According to r²SCAN, potassium tellurate (#121) has an atomic volume of 26.1 Å^3/atom. In experiments on K2TeO4 (Pnma), the volume is 18.52 Å³/atom (diffraction).

According to GGA-PBEsol, In2Si2O7 (C2/m) (-0.8% uniaxial strain along [010]) has a lowest ω_opt(Γ) (< 0 if imaginary) of 106.5 cm⁻¹, a mean electronic dielectric constant ε∞ of 3.513 and a n_avg (long-wavelength limit, mean over directions) of 1.874.

At the HSE06 level, Zr5Ir (#65) shows a density of states within about 0.2 eV of the Fermi energy of 0.965 states/eV per atom.

At the TPSS level, Ni2In-type calcium hydride (started as Cmcm) shows a heat of formation of -0.61 eV atom⁻¹. In experiments on CaH2 (Pnma), the formation enthalpy is -181 kJ/mol.